First-principles data

Formula	Space group	System	Method	Remark	Result	experiment
Cs₃AuSe	No. 129	-	r2SCAN+rVV10	-	density 5.10 g/cm³; energy above competing phases 21 meV/atom; cohesive energy 2.67 eV/atom	-
CeCo2Ge2	I4/mmm	-	r2SCAN	-	net moment 0.2 μB/atom	-
Li₂Cr₃SnO₈	No. 166	-	r2SCAN	the magnetic order is undecided	largest atomic moment 2.22 μB; magnetisation 0.00 T; size of the spin polarisation at Fermi level 0.0 %; lead of parallel spins over the best other order -2 meV per magnetic atom	-
cesium auride (CsAu)	No. 216	-	PBE	-	net moment 0.0 μB/atom	-
NiCoSe₂	No. 115	double counting: fixed, kelvin: 600	PBEsol+DMFT at 600 K with a fixed double counting, paramagnetic	-	paramagnet's gap by DMFT 0.0 eV; mass enhancement by DMFT 1.6; electronic heat capacity coefficient γ by DMFT, per formula unit 23.8 mJ/(mol K²); paramagnet's largest lasting local moment along one axis by DMFT 0.7 μB; largest instantaneous local moment along one axis by DMFT 1.63 μB	-
Cs2BaS2	Ibam	-	r2SCAN+rVV10	-	energy of formation -1.6 eV/atom	-
calcium hexafluorozirconate (CaZrF₆)	No. 148	-	r2SCAN+rVV10	-	energy of formation -4.1 eV/atom	-
ZrMn₂Ge₂	No. 139	-	r2SCAN	-	energy of formation -0.4 eV/atom	-
NaMoS₂	No. 2	-	HSEsol	-	energy of formation -1.0 eV/atom	-
KHg(CN)₂I	No. 63	-	r2SCAN+rVV10	-	volume 24 Å³/atom	-
Ba₃SbBr₃	No. 221	-	r2SCAN+rVV10	-	density 4.19 g/cm³; energy above competing phases 69 meV/atom; cohesive energy 4.06 eV/atom	-
AuTe₂Cl	No. 63	-	HSE06	-	theoretical band gap 0.3 eV	-
CoTi₂Se₄	No. 12	-	r2SCAN	-	largest atomic moment 1.84 μB; magnetisation 0.00 T; size of the spin polarisation at Fermi level 0.0 %	-
NaCa₃ZrSe₅	No. 2	-	r2SCAN+rVV10	-	density 4.27 g/cm³; energy above competing phases 67 meV/atom; cohesive energy 4.68 eV/atom; states at Fermi level 0.09 per eV per atom	-
alpha-lithium aluminum oxide	No. 166	-	r2SCAN+rVV10	-	volume 8 Å³/atom	LiAlO2 (P41212): volume 10.43 Å³/atom (345 K, diffraction)
cesium orthoborate (Cs₃BO₃)	No. 194	-	PBE	-	theoretical band gap 1.2 eV	-
Rb2ZnS2	Ibam	-	r2SCAN	-	density 3.46 g/cm³; energy above competing phases -51 meV/atom; cohesive energy 3.03 eV/atom	-
Zr₂Nb₂Fe₃	No. 191	-	r2SCAN	-	net moment 0.7 μB/atom	-
Ta₄PtSi	No. 125	-	PBE	-	volume 17 Å³/atom	-
silver iodide (AgI)	No. 156	-	r2SCAN+D4	-	energy of formation -0.2 eV/atom	AgI (hexagonal, P63mc): formation enthalpy -0.321 eV/atom (298 K)
Hg₂P₂Se₆	No. 15	-	DD-RSH-CAM with spin-orbit coupling	-	theoretical excess of the least direct gap over the band gap by DD-RSH-CAM 0.00 eV	-
NaMoH5	P4/nmm	-	PBE	-	net moment 0.0 μB/atom	-
Cs4CuO3	Immm	-	r2SCAN+rVV10	-	largest atomic moment 0.59 μB; magnetisation 0.00 T; lead of parallel spins over the best other order -10 meV per magnetic atom	-
copper(II) tantalate (CuTa₂O₆)	No. 71	-	PBE	-	largest atomic moment 0.58 μB; magnetisation 0.00 T; lead of parallel spins over the best other order -16 meV per magnetic atom	-
LiYSiO₄	No. 14	-	r2SCAN	-	volume 11 Å³/atom	-
K₃ZnH₅	No. 140	-	HSE06	-	theoretical band gap 4.8 eV	-
FeIrCl₆	No. 163	-	r2SCAN+U+rVV10	-	density 4.28 g/cm³; energy above competing phases -5 meV/atom	-
Li(NH3)Br	Pmn21	-	r2SCAN+rVV10	-	volume 14 Å³/atom	-
ThNiB₄	No. 123	-	r2SCAN	-	volume 11 Å³/atom	-
Cr2O5	C2/m	-	HSE06	-	energy of formation -1.6 eV/atom	-
LaMnRuO₆	No. 129	-	r2SCAN	-	theoretical least direct gap 0.59 eV	-
manganese(III) arsenate (MnAsO₄)	No. 15	-	r2SCAN+U+rVV10	-	volume 12 Å³/atom	MnAsO4 (P21/c): volume 11.89 Å³/atom (293 K, diffraction)